formula  space group  system  observed  functional  remark  result
B-tantalum pentoxide  #15  -  -  optB88-vdW  -  hole conductivity effective mass (directional harmonic mean) 3.534 m0
open-framework silicon (Si24)  -  -  Si (phase not stated): hole mass = 0.16 m_e (lowest hole mass)  DFT-PBE  -  hole conductivity effective mass (directional harmonic mean) 0.298 m0
Ge3Sn  P-4m2  +2.4% uniaxial strain along [110]  -  DFT-PBE  -  lattice parameter a 4.269 angstrom; c lattice constant 5.968 angstrom; mass density 5.142 g cm⁻³; average nearest-neighbor distance 2.577 angstrom; shortest bond length from Ge to its first coordination sphere 2.548 angstrom; longest Ge bond length in the first coordination shell 2.663 angstrom
AlIn2PAs2  #44  strained +1.5% in shear between [010] and [001]  -  rev-vdW-DF2  doubtful: the gap is so narrow that the bands may be inverted  hole conductivity effective mass (directional harmonic mean) 0.066 m0
ZrHfSr2O6  #123  -  -  DFT-PBE  -  elastic stiffness coefficient c33 321.6 GPa; elastic stiffness coefficient c44 76.37 GPa
GeBi2Se2Te2  I-4m2  -  -  PET-MAD-S 1.6 (machine-learned potential)  -  V/N 30.1 Å³/atom
FeNi  #166  -  Fe0.5Ni0.5 (alloy, Fm-3m): saturation moment per atom = 1.69 μB (experimental value quoted from Swartzendruber et al.)  DFT-PBEsol  -  net magnetization 0.00 μ_B/atom
MnP-type nickel germanide  -  -  -  DFT-r2SCAN  doubtful: it includes the strain energy of another functional's geometry  E_form -0.28 eV/atom
cubic perovskite strontium titanate  -  -  -  MACE-MPA-0 (machine-learned potential)  -  ΔE relative to P4/mbm 0.010 meV atom⁻¹
Zn3GeO4  #8  -  -  DFT-PBE  -  V/N 13.4 Å³/atom
Na6Li2CrO6  R-3  -  -  PBE+U  -  V/N 11.8 Å³/atom
TiSnPb2O6  #123  -  -  LAK  -  V/N 13.2 Å³/atom
silica (SiO2)  #181  +4.5% (0001) biaxial strain  SiO2 (amorphous): electron mass = 0.5 m_e (film, tunnelling effective mass, thermally grown thin oxide, Fowler-Nordheim tunnelling)  DFT-PBEsol  -  me* 0.52 m0
cubic BaZrO3  Pm-3m  +1% biaxial strain in the (111) plane  -  PET-MAD-S 1.6 (machine-learned potential)  -  strain energy 2.708 meV atom⁻¹; half-trace of the in-plane stress tensor (compression negative) 2.890 GPa
lithium niobate (LiNbO3)  #12  -0.8% uniaxial strain parallel to [010]  unstrained LiNbO3 (R3c): smallest direct gap = 4.0 eV (single crystal, 298 K, direct transition)  HSE06@PBE  -  calculated min. direct gap 5.658 eV
L12 Pd3Ti  #221  cell parameters taken from TiZn3  -  DFT-PBEsol  -  lowest zone-centre optic mode frequency (negative when imaginary) 145.1 1/cm